MnSb4Se7 (space group C2/m, #12) by r2SCAN+rVV10 (remark: not the ground state) => largest spin moment on one atom 4.500 μB
Nd2O2S (neodymium oxysulfide) (space group P-3m1, #164) by DFT-HSE06 => largest spin moment on one atom 2.883 μB
CrPdAs (space group Pnma), (001) surface, 11.3 Å film by DFT-PBEsol (remark: doubtful: the result may have an error that comes from the set-up or the analysis) => largest spin moment on one atom 3.130 μB
ZrFe2O5 (space group Cmcm, #63) by WC => largest spin moment on one atom 3.861 μB
NaH3O2 (space group Pbca), neutral H vacancy (site 3 of 3), 48-atom cell by r2SCAN+D3(BJ) (remark: doubtful: differences from other cells or methods may come from unequal k-meshes, smearings or other settings) => largest spin moment on one atom 0.273 μB
CsNiBr3 (space group P63/mmc), (11-20) surface, 7.4 Å film by DFT-r2SCAN => largest spin moment on one atom 1.551 μB
Na2Mn3Cl8 (space group R-3m) by PBEsol+U => largest spin moment on one atom 4.741 μB
GaAl7P3As5 (space group Pm), neutral As vacancy (site 4 of 5), 32-atom cell by DFT-r2SCAN => largest spin moment on one atom 0.100 μB
CuCd2P2O8 (space group P-1, #2), (001)-oriented surface, 6.5 Å thick film by r2SCAN+D3(BJ)-ATM => largest spin moment on one atom 0.693 μB
FeCuI4 (space group C2, #5), ruthenium at the iron position, substituted fraction x = 1/6 by BEEF-vdW => largest spin moment on one atom 3.450 μB
Tm2Ba3O5Cl2 (space group I4/mmm, #139) by DFT-r2SCAN => largest spin moment on one atom 1.875 μB
NpOS (space group P4/nmm, #129) by AM05+U => largest spin moment on one atom 3.260 μB
MoKPO5Cl (space group P4/nmm, #129) by DFT-HSE06 (remark: doubtful: the result may have an error that comes from the set-up or the analysis) => largest spin moment on one atom 0.495 μB; vs experiment: MoKPO5Cl (C2/m): ordered moment = 0.54 μB (for Mo, 1.5 K, neutron powder diffraction)
NiAs-type BaO (space group P63/mmc), As substituting for O, 1 in 24 by DFT-HSE06 (remark: doubtful: two programs disagree under PBEsol) => largest spin moment on one atom 0.600 μB
CrNaSe2 (space group R3m, #160) by TASK => largest spin moment on one atom 3.492 μB; vs experiment: CrNaSe2 (R-3m): ordered moment = 2.36 μB (for Cr, powder neutron diffraction)
Ge2VF8 (space group C2/m) by rVV10 => largest spin moment on one atom 0.804 μB
PbCdO3 (space group R-3, #148), nitrogen at the oxygen position, substituted fraction x = 1/18 by DFT-PBEsol (remark: doubtful: two programs disagree under PBEsol) => largest spin moment on one atom 0.661 μB
Sm3LaN4 (space group Pm-3m, #221) by DFT-HSE06 => largest spin moment on one atom 4.980 μB
CuSO4 (copper sulphate) (space group P21/m, #11), 2D slab, layer number N = 1 by rVV10 (remark: not the ground state) => largest spin moment on one atom 0.599 μB
Ni2MnS6 (space group C2/m, #12), 2D slab, N = 2 layers by DFT-HSE06 => largest spin moment on one atom 3.321 μB
Ni4BaO8 (space group R-3m, #166), magnesium at the nickel position (site 2 of 2), substituted fraction x = 1/8 by GAM (remark: doubtful: the cells may differ in a second way, such as a distortion that only some of them made, so their differences needn't come from the stated change) => largest spin moment on one atom 0.708 μB
EuHCl (europium hydride chloride) (space group P4/nmm, #129) by PBEsol+SOC => largest spin moment on one atom 6.601 μB, largest orbital moment on one atom, in size 0.126 μB
PrTeCl (space group P4/nmm, #129), selenium at the chlorine position, doped with 12.5% selenium by DFT-HSE06 (remark: doubtful) => largest spin moment on one atom 1.917 μB
ilmenite NiTiO3 (space group R-3) by DFT (LDA) (remark: not the ground state) => largest spin moment on one atom 1.461 μB; vs experiment: ordered moment = 2.25 μB (ilmenite, for Ni)